DFT results

Calculations on vacancy-ordered double perovskite Rb₂SnCl₆ with HISS yield a computed Eg of 4.54 eV. In experiments on it, the optical gap is 4.42 eV (powder, diffuse reflectance).

Calculations on tetragonal CaIr₂SiGe (space group I4mm) with N12 yield a computed Eg of 0.00 eV.

Calculations on tetragonal Rb₂NbO₃F (space group I4mm) with HSE06 hybrid DFT yield a computed Eg of 2.98 eV.

With GW (G0W0@HSE06), we obtain for orthorhombic FeTeSe (space group Pmn2₁) a computed Eg of 1.30 eV.

With r2SCAN+D3(BJ), we obtain for trigonal HfSnS₂Te₂ (space group P3m1) (+3% [112̄0] uniaxial strain, lateral dimensions fixed) a computed Eg of 0.00 eV.

Calculations on AgMg2GaO4 (space group I-42m) with DD-PBE0 yield a computed Eg of 3.35 eV.

Calculations on monoclinic BaSe₂S (space group Cc) with HSE06 hybrid DFT yield a computed Eg of 2.55 eV.

Calculations on Ga2Si2O7 (space group C2/m) (on the lattice of Al2Si2O7) with r2SCAN meta-GGA yield a computed Eg of 5.10 eV.

Calculations on hexagonal SrI₂ (space group P6̄2m) (fixed BaI₂ cell) with DD-RSH-CAM+SOC yield a computed Eg of 4.52 eV.

Calculations on cubic ZrIrCoAl (space group F4̄3m) (biaxially strained by -1.2% in the (001) plane) with HSE06 hybrid DFT yield a computed Eg of 0.00 eV.

With HSE06 hybrid DFT, we obtain for tetragonal ordered Sr₀.₅Ca₀.₅O (space group I4₁/amd) a computed Eg of 5.01 eV.

Calculations on monoclinic ordered Ga₀.₈Al₀.₂P₀.₄Sb₀.₆ (space group Cm) with r2SCAN meta-GGA yield a computed Eg of 0.78 eV.

With PBEsol+DMFT, we obtain for orthorhombic MoIr₅ (space group Cmmm) a computed Eg of 0.00 eV.

Calculations on monoclinic SrCa₄CdSe₆ (space group C2/m) with rev-vdW-DF2 yield a computed Eg of 1.83 eV.

Calculations on trigonal ordered TlAlSe₀.₅Te₁.₅ (space group P3m1) with HSE06 hybrid DFT yield a computed Eg of 0.21 eV.

Calculations on tetragonal CuO (space group I4₁/a) with DFT-LDA yield a computed Eg of 0.00 eV.

With HISS, we obtain for Rb2SrPb2Se4 (space group C2/m) a computed Eg of 1.79 eV.

Calculations on hexagonal RbNaS (space group P6̄m2) with HSE06 hybrid DFT yield a computed Eg of 2.84 eV.

Calculations on trigonal CdZn₂O₃ (space group P31m) with CAM-B3LYP yield a computed Eg of 4.78 eV.

Calculations on cubic K₂NaP (space group F4̄3m) with HSE06 hybrid DFT yield a computed Eg of 1.66 eV.

Calculations on tetragonal CoPt₂Pd (space group P4/mmm) with r2SCAN+rVV10 yield a computed Eg of 0.00 eV.

With DD-r2SCANH, we obtain for orthorhombic SnSe₂ (space group C222₁) a computed Eg of 2.10 eV. Experimentally, SnSe2 (P-3m1) has a band gap of 1.21 eV (300 K, piezoreflectance).

With DFT (PBEsol), we obtain for monoclinic In₂AlPAs₂ (space group Cm) a computed Eg of 0.61 eV.

Calculations on tetragonal Ti₃RhNi₂ (space group P4/mmm) with r2SCAN meta-GGA yield a computed Eg of 0.00 eV.

Calculations on orthorhombic YIr₂B₂ (space group Fddd) with HSE06 hybrid DFT yield a computed Eg of 0.00 eV.

With HSE06 hybrid DFT, we obtain for orthorhombic HfSnS₂Se₂ (space group Imm2) a computed Eg of 0.68 eV.

With HSE06 hybrid DFT, we obtain for tetragonal ordered Mg₀.₅Cd₀.₅Se (space group P4̄m2) (biaxially strained by -3.6% in the (001) plane) a computed Eg of 2.45 eV.

With r2SCAN meta-GGA, we obtain for zinc-blende BeSe (space group F-43m) a computed Eg of 3.13 eV. Measurements on it find a band gap of 4.2 eV.

Calculations on rhombohedral ZnSiAs₂ (space group R3m) (external pressure of 3 GPa) with SCAN yield a computed Eg of 0.00 eV. Measurements on ZnSiAs2 (I-42d) at ambient pressure find a band gap of 1.7 eV.

Calculations on monoclinic CsH₂N (space group P2₁/m) with DFT (PBEsol) yield a computed Eg of 2.00 eV.

Calculations on Co7Ge (space group Fm-3m) with MS-B86bl yield a computed Eg of 0.00 eV.

With DFT (PBEsol), we obtain for cubic La₂AuCu (space group Fm3̄m) a computed Eg of 0.00 eV.